First-principles data

1. VNb6 [#148]: OFR2 density of states within about 0.2 eV of the Fermi level 1.523 states/eV per atom
2. Nb3AsS6 [#11]: rev-vdW-DF2 volume 18.2 Å³ per atom
3. BeP2 [#14], +1% biaxial strain in the (010) plane, other dimensions held: PBEsol (remark: doubtful) mean electron effective mass 0.47 electron masses
4. C26H16 [#2]: HSE06+D3(BJ) calculated smallest direct gap 0.482 eV [experiment: optical gap = 1.4 eV (lowest singlet exciton)]
5. Cd4PbSe5 [#44], -3% uniaxial strain along [001]: r2SCAN mean electron effective mass 0.57 electron masses
6. SnPtLi [#216]: PBEsol density of states within about 0.2 eV of the Fermi level 0.458 states/eV per atom, mean Fermi velocity 8.508 10⁵ m/s, shear modulus (Hill average) 15.43 GPa, Young's modulus (Hill average) 43.77 GPa, elastic constant C11 109.4 GPa, elastic constant C12 78.72 GPa
7. CsCl-type FeCo, +1.6% uniaxial strain along [001], other dimensions held: PET-OMat-S (machine-learned potential) energy relative to the unstrained cell 2.054 meV/atom, uniaxial stress, positive in tension 3.583 GPa
8. CuLi4Br5 [#160], +2% uniaxial strain along [11-20]: SCAN mean electron effective mass 0.39 electron masses
9. ZnZrMg [#129]: BEEF-vdW density of states within about 0.2 eV of the Fermi level 0.591 states/eV per atom, Young's modulus (Hill average) 94.26 GPa, elastic constant C11 118.3 GPa, elastic constant C12 32.05 GPa, elastic constant C13 51.66 GPa, elastic constant C33 86.11 GPa
10. Co7Ti [#187]: PET-OMat-S (machine-learned potential) formation energy -0.09 eV per atom
11. CuCoTi6 [#139]: HSE06 density of states within about 0.2 eV of the Fermi level 0.504 states/eV per atom, shear modulus (Hill average) 72.25 GPa, Young's modulus (Hill average) 185.2 GPa, elastic constant C11 228.2 GPa, elastic constant C12 89.85 GPa, elastic constant C13 111.8 GPa
12. Cu2Fe3 [#164]: EAM (force field) (remark: without LO-TO splitting) highest zone-center phonon frequency 271 cm⁻¹
13. CaLaCo4As4 [P4/mmm]: HSE06 elastic constant C13 59.67 GPa, elastic constant C33 154.0 GPa, elastic constant C44 66.04 GPa, largest spin moment on one atom 1.226 μB, Poisson's ratio (Hill average) 0.223, longitudinal speed of sound in a polycrystal 5.141 km/s
14. Cu3BS4 [#121]: PBEsol formation energy -0.37 eV per atom
15. Zr5BSn3 [P63/mcm], -0.5% uniaxial strain along [1-100]: r2SCAN lattice constant a 8.523 Å, lattice constant c 5.837 Å, density 7.421 g/cm³, mean distance to the nearest neighbour 2.719 Å, shortest distance from Sn to its first shell of neighbours 2.954 Å, longest distance from Sn to its first shell of neighbours 3.712 Å
16. InGa6As6Sb [R3m], at 2 GPa: PBEsol volume 23.6 Å³ per atom
17. CdPt3Mg4 [#123]: PBEsol volume 16.3 Å³ per atom
18. HfSe2 [#62]: HSE06+D3(BJ) calculated smallest direct gap 0.454 eV [experiment: HfSe2 (1T, P-3m1): smallest direct gap = 2.02 eV (reflectivity)]
19. FeHf2Si [#63]: MACE-MPA-0 (machine-learned potential) volume 16.2 Å³ per atom
20. Ca6CTeCl6 [#123]: PET-OMat-S (machine-learned potential) bulk modulus 33 GPa
21. NiHfSr2O6 [#123]: PBEsol calculated band gap 0.00 eV
22. ZnSc2GeO5 [#156]: rev-vdW-DF2 onset of strong absorption (10 per μm) 2.774 eV, reflectance at 589 nm 22.25 %, refractive index at 589 nm 2.786, extinction coefficient at 589 nm 0.005, refractive index at 193 nm 2.173, extinction coefficient at 193 nm 1.926
23. N [#194], +2% biaxial strain in the (0001) plane, other dimensions held: HSE06+D3 mean distance to the nearest neighbour 1.102 Å, shortest distance from N to its first shell of neighbours 1.102 Å, longest distance from N to its first shell of neighbours 1.102 Å
24. Ge3H10Cl2N2O4 [P-1]: DD-RSH-CAM calculated smallest direct gap 7.724 eV
25. CdSnTe2 [#160]: MS2 mean electron effective mass 0.47 electron masses
26. Sn3SiS4Se4 [#10]: r2SCAN+D3(BJ) density 4.836 g/cm³, mean distance to the nearest neighbour 2.521 Å, lattice constant a 6.159 Å, lattice constant b 3.660 Å, lattice constant c 12.62 Å, β of the conventional cell 90.64 °
27. Al6AgCoRu2 [#38]: HSE06 volume 13.7 Å³ per atom
28. B7N5P2 [#119]: PET-MAD-S 1.6 (machine-learned potential) elastic constant C44 311.1 GPa, Poisson's ratio (Hill average) 0.169, Vickers hardness (empirical estimate) 34.08 GPa, longitudinal speed of sound in a polycrystal 12.95 km/s, transverse speed of sound in a polycrystal 8.174 km/s, elastic Debye temperature 1381 K
29. VMo3Au2 [P1]: PET-MAD-S 1.6 (machine-learned potential) formation energy 0.10 eV per atom
30. CoOsBa2O6 [#225]: r2SCAN (remark: not the ground state; doubtful: the cell isn't fully relaxed) volume 13.0 Å³ per atom
31. Mn4P3 [#12], at 9 GPa: HSE06 net magnetic moment 1.54 μB per atom
32. MoLaN3 [#11], +1% biaxial strain in the (001) plane: r2SCAN energy relative to the unstrained cell 1.929 meV/atom, mean in-plane stress, positive in tension 1.918 GPa